Q: What does DFT (PBE) give for a neutral Sb antisite on the As site in CuAu-ordered Ga$_2$AsSb in #115 (32 atoms/cell)?
A: The theoretical electronic gap between occupied and empty levels is 0.000 eV.

Task: estimate the DFT (PBE) result for the (0001) face of β-silicon nitride (7.3 Å thin film).
Answer: VBM depth below vacuum 5.76 eV

Task: estimate the EAM (force field) result for the (110) surface of FeCoPd in I4mm (3.9 Å film).
Answer: surface energy 1.83 J m⁻²

Q: What does DFT (PBEsol) give for substitutional Bi on the Te site in a sheet of HfSeTe (1/12 substitution)?
A: The lattice parameter a is 3.770 angstrom, the thickness between the outermost atoms is 3.584 angstrom, the mean dopant-site bond length (CN = 3) is 3.039 angstrom and the areal strain based on area per atom is -1.341 %.

Task: estimate the DFT (PBE) result for a film with its surfaces parallel to the (010) planes of silica (SiO$_2$) (~9 Å thick, outermost O replaced by S).
Answer: average nearest-neighbor distance ⟨d$_{NN}$⟩ 1.629 angstrom, thickness between the outermost atoms 8.663 angstrom and nearest-neighbour separation between a substitutional atom and the host film 1.974 angstrom

Task: estimate the r2SCAN meta-GGA result for IrMoO5 in Amm2.
Answer: density of states N(E) averaged over approximately E$_F$ ± 0.2 eV 0.248 states/eV per atom

Task: estimate the MACE-MPA-0 (machine-learned potential) result for the (11-20) face of ilmenite-type zinc metagermanate (5.0 Å thin film).
Answer: surface energy 0.95 J m⁻²

Task: estimate the PET-OMAD-S (machine-learned potential) result for a neutral Nb vacancy in TiNbSi4 in Amm2 (30-atom cell, from the pure elements).
Answer: E$_{form}$ 2.33 eV

Task: estimate the PET-MAD-S 1.6 (machine-learned potential) result for the (110) face of Ta$_4$SeS in #99 (7.1 Å thin film).
Answer: surface energy 1.55 J m⁻²

Task: estimate the DFT (PBEsol) result for the (11-20) face of Hf$_2$CH in #166 (8.2 Å thin film).
Answer: theoretical band-gap energy 0.00 eV

Q: What does SevenNet-0 (machine-learned potential) give for substitutional Sn on the Ga site (site 2 of 2) in InGa$_2$AlO$_6$ in #146 (1/8 substitution)?
A: The substitution energy is 1.38 eV.

Task: estimate the DFT (PBE) result for a neutral Te-site vacancy in rock-salt lead telluride (32 atoms/cell).
Answer: theoretical electronic gap between occupied and empty levels 0.181 eV

Task: estimate the DFT (PBEsol) result for HfZrTi$_2$O$_8$ in #21.
Answer: D$_{calc}$ 5.389 g/cm³, average nearest-neighbor distance ⟨d$_{NN}$⟩ 1.979 angstrom, lattice parameter a 5.491 angstrom, unit-cell parameter b 10.09 angstrom, unit cell dimension c 5.492 angstrom and average distance from Ti to its 6 nearest neighbors 1.973 angstrom

Q: What does PET-OMat-S (machine-learned potential) give for the (10-10) face of Ta$_2$NbP$_3$ in #189 (19.7 Å thin film)?
A: The surface energy is 2.35 J m⁻².

Q: What does HSE06@PBE give for an atomically thin sheet of Ga$_2$TeSe in #164 (1-layer)?
A: The theoretical lowest direct bandgap is 1.907 eV.
Measurements on GaTe0.5Se0.5 (alloy, monoclinic, C2/m) find a band gap of 1.8 eV (nanostructure, photoluminescence).

Task: estimate the DFT (PBE) result for IrCoCu2Al4 in No. 35.
Answer: density of states N(E) averaged over approximately E$_F$ ± 0.4 eV 0.110 states/eV per atom

Task: estimate the r2SCAN meta-GGA result for YLuCl$_6$ in #5.
Answer: direction-averaged optical dielectric constant 2.837

Q: What does DFT (PBE) give for the (11-20) face of Al$_2$AsBi in #156 (8.6 Å thin film)?
A: The surface energy is 0.33 J m⁻².

Task: estimate the DFT (PBEsol) result for silver aluminum telluride (AgAlTe$_2$) in #166.
Answer: lattice parameter a 4.048 angstrom and unit cell dimension c 20.12 angstrom

Q: What does DFT (PBE) give for a neutral Sc-site vacancy in Sc$_2$ZnS$_4$ in #227 (28 atoms per supercell, pure elements as reference)?
A: The E$_{form}$ is 8.44 eV.

Q: What does DFT (PBE) give for the (11-20) face of Y$_2$ScAlN$_4$ in #166 (4.9 Å thin film)?
A: The average nearest-neighbor distance ⟨d$_{NN}$⟩ is 2.118 angstrom, the separation of the film's two opposite outermost atomic planes is 3.449 angstrom and the smallest interatomic separation is 1.868 angstrom.

Q: What does DFT (PBEsol) give for Cd$_2$SSe in #166?
A: The lattice parameter a is 3.902 angstrom, the unit cell dimension c is 19.16 angstrom, the D$_{calc}$ is 6.625 g/cm³, the average nearest-neighbor distance ⟨d$_{NN}$⟩ is 2.744 angstrom and the smallest interatomic separation is 2.726 angstrom.

Task: estimate the MACE-MPA-0 (machine-learned potential) result for Y$_2$TaNbO$_8$ in #1.
Answer: shear modulus (VRH average) 70.84 GPa, E$_{Hill}$ 182.8 GPa, ω$_{max}$(Γ) of the simulation cell 742.9 1/cm and energy of mixing ΔE$_{mix}$ (reference states: YNbO$_4$ and YTaO$_4$, both in space group P21) -0.132 meV atom⁻¹

Task: estimate the r2SCAN meta-GGA result for a neutral Ga antisite on the P site (next to 2 Ga and 2 In) in In$_2$GaP$_3$ in #44 (30 atoms per supercell, pure elements as reference).
Answer: E$_{form}$ 2.50 eV

Task: estimate the DFT (PBEsol) result for the (110) face of B2 TiFe (10.3 Å thin film) (remark: doubtful).
Answer: WF 4.56 eV

Task: estimate the DFT (PBEsol) result for the (111) face of fcc nickel (16.0 Å thin film).
Answer: WF 5.21 eV
Measurements on it find a work function of 5.22 eV (fcc, single crystal, (111) face, thermionic emission).

Q: What does DFT (PBEsol) give for a neutral Ba-site vacancy in cubic perovskite barium zirconate (35 atoms/cell)?
A: The cell spin magnetic moment is 2 μ_B and the maximum local spin moment is 0.120 μ_B.

Task: estimate the GLLB-SC result for the (11-20) surface of 2H-SiC in P63mc (9.2 Å film, hydrogen-capped).
Answer: theoretical band-gap energy 4.63 eV
Experiment gives bulk SiC (2H, P63mc) a band gap of 3.2 eV.

Q: What does DFT (PBE) give for the (10-10) face of CoNi$_2$Al$_3$ in #164 (14.0 Å thin film)?
A: The density of states N(E) averaged over approximately E$_F$ ± 0.2 eV is 0.623 states/eV per atom.

Task: estimate the DFT-LDA result for substitutional F on the O site (next to 1 Si and 2 Sn) in Sn$_3$SiO$_8$ in #65 (1/16 substitution) (remark: doubtful: it includes the strain energy of another functional's geometry).
Answer: substitution energy 0.61 eV

Task: estimate the PBE+D3(BJ) result for a neutral Cd-on-Zn antisite in CdZnSe2 in R3m (under +2% of biaxial strain in the (0001) plane ({111} on the underlying cubic axes), 28-atom cell, from the pure elements).
Answer: E$_{form}$ 0.00 eV

Task: estimate the PBEsol+D3 result for the (11-20) surface of CuPt-ordered Ga2PAs in R3m (8.0 Å film).
Answer: electron affinity 4.15 eV